compound & symmetry & case & theory & remark & result & measured \\
\hline
BrCs$_2$IO$_6$ & Cm, #8 & - & HSE06@PBE & - & theoretical VBM–CBM gap 4.44 eV & - \\
Ba$_3$HfO$_9$Ti$_2$ & Amm2, #38 & - & MACE-MPA-0+D3(BJ) (machine-learned potential) & - & formation energy -3.42 eV per atom & - \\
CsF$_6$InPb$_2$ & R3, #146 & - & SevenNet-0 (machine-learned potential) & - & formation energy -2.27 eV per atom & - \\
orthorhombic LaInO3 & Pnma & +1.5% uniaxial strain along [010], other dimensions held & GGA-PBE & - & ΔE vs. the undeformed cell 1.487 meV per atom; stress along the uniaxial loading direction (positive for tension) 2.509 GPa & - \\
rock-salt MgSe & - & - & WC & - & theoretical direct gap E$_g$,dir 2.377 eV & MgSe (zinc blende, F-43m): band gap = 4.05 eV (300 K) \\
GaN & - & sheet & PET-MAD-S 1.6+D3(BJ) (machine-learned potential) & - & average in-plane Young's modulus Y$_{2D}$ 117.5 N/m & - \\
CaCu5-type Co$_5$La & P6/mmm, #191 & - & GGA-PBEsol & - & density of states within about 0.2 eV of the Fermi energy 1.669 states/eV per atom; spin polarization near the Fermi level -80.34 %; maximum spin magnetic moment on a single atom 1.542 μB & ordered moment = 1.6 μB (for Co, 293 K, time-of-flight neutron powder diffraction) \\
L12 Fe$_3$Ga & Pm$\bar{3}$m, #221 & - & SevenNet-l3i5 (machine-learned potential) & - & frequency of the lowest Γ-point optical mode (negative values denote imaginary frequencies) 161.4 1/cm & - \\
2H-CuInO$_2$ & - & - & PET-OMat-S (machine-learned potential) & without LO-TO splitting & ω$_{max}$(Γ) 679 1/cm & CuInO2 (3-layer polytype, R-3m): highest zone-centre phonon = 678 cm⁻¹ (powder, Raman) \\
As$_2$MnNb & P$\bar{3}$m1, #164 & biaxial ε$_∥$ = +2%, (0001) plane & PW91 & - & total magnetic moment per atom 0.59 μ_B/atom & - \\
Al$_2$FeLaO$_6$ & Fm$\bar{3}$m, #225 & - & AM05 & not the ground state & maximum spin magnetic moment on a single atom 3.858 μB & - \\
AlAsInSb & P$\bar{4}$m2, #115 & - & PBEsol+D3(BJ) & - & volume per atom 28.1 Å³ per atom & - \\